Simulation summary

| Crystal | Space group | System | Theory | Remark | Result | experiment |
|---|---|---|---|---|---|---|
| ordered chalcopyrite zinc tin phosphide | - | - | r2SCAN+rVV10 | - | density 4.57 g/cm3; ΔE vs. competing phases -32 meV/atom; cohesive energy Ec 3.33 eV/atom | density = 4.52 g/cm³ (chalcopyrite, 298 K, X-ray) |
| Tl₃BiTe₃ (thallium bismuth telluride) | R3c, rhombohedral | - | r2SCAN+rVV10 | - | density 8.44 g/cm3; cohesive energy Ec 2.78 eV/atom | - |
| NaAuS (sodium gold sulfide) | Fddd, orthorhombic | - | HSE06 | - | theoretical band-gap energy 2.89 eV | - |
| Mn2(PO4)F | C2/c | - | r2SCAN+rVV10 | - | largest atomic magnetic moment 4.19 μ_B; μ0M 0.00 T; energy of the lowest non-ferromagnetic order relative to the ferromagnetic state -16 meV per magnetic atom | - |
| intermetallic Sr₂Pd₃Au₃Ga₄ | P6/mmm, hexagonal | - | r2SCAN | - | density 9.61 g/cm3; ΔE vs. competing phases 66 meV/atom; density of states at the Fermi level 0.43 per eV per atom | - |
| ZnAuF5 | P-1 | - | r2SCAN | - | formation energy -1.79 eV/atom | - |
| SrLaScO₄ (strontium lanthanum scandium oxide) | Aem2, orthorhombic | - | PBE | - | formation energy -3.27 eV/atom | - |
| Ba₃B₄O₈Cl₂ | P2/c, monoclinic | - | r2SCAN+rVV10 | - | volume per atom 17.5 Å³/atom | - |
| Cs3Pd(CN)3 | P-62m | - | HSE06 | - | theoretical band-gap energy 2.99 eV | - |
| intermetallic Gd₂Ni | I4/mcm, tetragonal | - | r2SCAN | - | largest atomic magnetic moment 7.35 μ_B; μ0M 2.52 T; absolute value of the spin polarization at EF 33 %; energy of the lowest non-ferromagnetic order relative to the ferromagnetic state 45 meV per magnetic atom | - |
| LiBaSF | P4/nmm | - | HSE06 | - | formation energy -2.65 eV/atom | - |
| potassium metaarsenate | I4₁32, cubic | - | r2SCAN | - | volume per atom 12.2 Å³/atom | KAsO3 (P21/c): volume = 17.39 Å³/atom (300 K, diffraction) |
| tavorite-type Li₂V(PO₄)F | - | - | r2SCAN+U | - | volume per atom 10.8 Å³/atom | - |
| lanthanum copper oxyselenide | P4/nmm, tetragonal | - | an optimally tuned hybrid with spin-orbit coupling | - | theoretical band-gap energy 2.95 eV | band gap = 2.8 eV (direct) |
| Cs2HgPdF6 | P4/mmm | - | r2SCAN | - | density 6.33 g/cm3; cohesive energy Ec 3.29 eV/atom | - |
| PrRuSi (praseodymium ruthenium silicide) | P4/nmm, tetragonal | - | PBE | - | modulus of elasticity in shear 48 GPa; tensile modulus 119 GPa | - |
| LuAcS3 | Pnma | - | r2SCAN+rVV10 | - | weight loss as sulfur in the first decomposition step 6.4 % | - |
| rock-salt LaSb | Fm-3m | - | PBE | - | volume per atom 35.1 Å³/atom | volume = 34.35 Å³/atom (diffraction) |
| CuOsF₆ (copper osmium fluoride) | R3̄, rhombohedral | - | r2SCAN | - | formation energy -1.87 eV/atom | - |
| Be₂(SO₄)F₂ | I4̄2d, tetragonal | - | r2SCAN | - | formation energy -2.48 eV/atom | - |
| RbAgSe (rubidium silver selenide) | P6₃/mmc, hexagonal | element: Ag | PBEsol, harmonic | - | DFT-PBEsol per-axis ⟨u²⟩^(1/2) of Ag at T = 298 K 0.133 Å | - |
| KIr₂O₆ (potassium iridium oxide) | Fd3̄m, cubic | - | PBE | - | density 6.63 g/cm3; cohesive energy Ec 4.73 eV/atom; density of states at the Fermi level 0.84 per eV per atom | - |
| Sr₄N₂Cl₅ | Immm, orthorhombic | - | r2SCAN+rVV10 | - | formation energy -2.23 eV/atom | - |
| MnThBr₆ (manganese thorium bromide) | R3, rhombohedral | - | r2SCAN+U+rVV10 | - | theoretical Eg^dir 3.82 eV | - |
| GeSb₄Te₄ | P3̄m1, trigonal | - | r2SCAN+rVV10 | - | total magnetic moment per atom 0.00 μ_B/atom | - |
| Rb₂K₂O(O₂) | C2/m, monoclinic | - | r2SCAN+rVV10 | - | total magnetic moment per atom 0.00 μ_B/atom | - |
| Na2Rh(OH)6 | P-1 | - | r2SCAN+rVV10 | - | volume per atom 8.5 Å³/atom | - |
| NaCuFe₂O₄ (sodium copper iron oxide) | C2, monoclinic | - | r2SCAN | - | volume per atom 13.7 Å³/atom | - |
| Ti₂CoH₆ (titanium cobalt hydride) | Fm3̄m, cubic | - | r2SCAN | - | total magnetic moment per atom 0.00 μ_B/atom | - |
| PaXeF9 | P-1 | - | r2SCAN+D4 | - | formation energy -2.50 eV/atom | - |
| ordered Ba₀.₇₅Sr₀.₂₅CoO₃ | Pmm2, orthorhombic | - | r2SCAN+U | - | first-step weight loss due to O₂ release 1.7 % | - |
| RbWBr₆ (rubidium tungsten bromide) | C2/c, monoclinic | - | r2SCAN+U+rVV10 | the magnetic order is undecided | largest atomic magnetic moment 0.77 μ_B; μ0M 0.05 T; energy of the lowest non-ferromagnetic order relative to the ferromagnetic state 0.0 meV per magnetic atom | - |